Computed values

According to SevenNet-0 (machine-learned potential), MoCoNiSi6 (P3m1, #156) (pressure: 4.5 GPa) has a volume of 13.5 Å³ per atom.
At the MACE-MPA-0 (machine-learned potential) level, B2AlP2Sb (P3m1, #156) shows a volume of 17.1 Å³ per atom.
According to SevenNet-l3i5 (machine-learned potential), tetragonal calcium titanate (-1.2% isotropic strain within the (001) plane) has a volume of 11.3 Å³ per atom. Measurements on unstrained CaTiO3 (I4/mcm) find a volume of 11.76 Å³/atom (298 K, diffraction).
At the DFT (LDA) level, bcc cobalt shows a volume of 10.2 Å³ per atom. As measured, Co (Fm-3m) has a volume of 11.13 Å³/atom (291 K, diffraction).
According to GFN1-xTB (tight binding), Cu7Ni (Fm-3m, #225) has a volume of 13.6 Å³ per atom.
According to AM05, CdHgPCl (P3m1) has a volume of 28.3 Å³ per atom.
At the PBE+U level, Li2MnF6 (lithium hexafluoromanganate(IV)) (P-3m1, #164) shows a volume of 10.8 Å³ per atom. Experimentally, Li2MnF6 (P-3m1) has a volume of 10.44 Å³/atom (diffraction).
At the DFT (PBEsol) level, SnPN3 (Amm2, #38) shows a volume of 13.8 Å³ per atom.